First-principles data

We ran HSE06 on the (100) ordered InSe0.5S0.5 surface in Pmn21 (10.1 Å film) and found that its computed band gap is 2.0 eV.
When the (11-20) In2IrBa surface in R3m (9.3 Å film) is calculated with HSE06, the computed band gap is 0.0 eV.
We ran HSE06 on the (11-20) ordered Mg0.25Cd0.5Hg0.25Te surface in R3m (4.6 Å film) and found that its computed band gap is 2.7 eV.
When the (100) surface of Li2EuGeS4 in I-42m (13.0 Å film) is calculated with HISS, the computed band gap is 2.5 eV. As measured, bulk Li2EuGeS4 (I-42m) has a band gap of 2.54 eV.